Formula	Space group	Case	Method	Volume [Å³/atom]	measured
Hf2VCrC3	Cm	-	r2SCAN	12.0	-
Mn5FeCr6N12	Cmmm	-	r2SCAN	9.0	-
hexagonal HoGaO3	P6_3cm	-	r2SCAN	12.1	-
Zn2Be4SeS5	P1	-	r2SCAN+rVV10	16.3	-
WFe6Ga2	P-31m	-	r2SCAN	12.6	-
β-GaSe	P6_3/mmc	-	vdW-DF-cx	24.4	volume 24.24 Å³/atom (diffraction)
Al2O3	P-31m	-	r2SCAN	10.5	Al2O3 (R-3c): volume 8.50 Å³/atom (diffraction)
RbPaF6	Cmme	-	r2SCAN+rVV10	17.5	volume 17.73 Å³/atom (diffraction)
LaTe3	Cmcm	-	r2SCAN+D4	32.6	-
W6MoSi14N28	R3	-	r2SCAN+rVV10	10.3	-
Lu2Mg3O6	Fddd	-	r2SCAN	11.8	-
InTeCl	P2_13	-	r2SCAN+rVV10	32.3	-
Sr4Mg2WTeO12	R-3	-	r2SCAN+rVV10	12.3	-
Ba3GaN3	P21/c	-	r2SCAN+rVV10	19.7	-
Zn4(NH2)2ClF5	Pm	-	r2SCAN	12.7	-
BeAl2SnP4	I-4	-	r2SCAN+rVV10	20.1	-
Ba6ZnSnON	P2	-	r2SCAN	33.4	-
Li2Nb3Ga7O2	Pmma	-	r2SCAN	13.9	-
LiSbO3	Pnna	-	r2SCAN+rVV10	10.7	volume 10.78 Å³/atom (diffraction)
Li4Sr2CaSi2N6	C2/m	-	r2SCAN	12.2	-
Hf2AlGe	Amm2	-	PBEsol	18.1	-
Cs2Ni2Cu4P5	I4/mmm	-	PBEsol	18.9	-
NaHf3Zr6Al6C12Bi2	P-3m1	-	r2SCAN	13.9	-
Sc4Zr3WN8	R-3m	-	PBEsol	11.1	-
Ba3MgSi2O8	C2/c	spin-unpolarized	r2SCAN	14.2	-
Hf9W4Se	P63/mmc	-	r2SCAN	20.3	-
Ca2MnPtSi2O10	P2/c	-	r2SCAN	11.2	-
LiHf2O4F	Cmcm	-	HSE06	13.7	-
Th3Au3Pb4	I-43d	-	r2SCAN	26.6	-
Y8MgCd3Se16	P-4m2	-	r2SCAN+rVV10	28.3	-
Sc5As2	Cmcm	-	PBEsol	19.8	-
Al6As4S3	Cmc2_1	-	r2SCAN+rVV10	22.8	-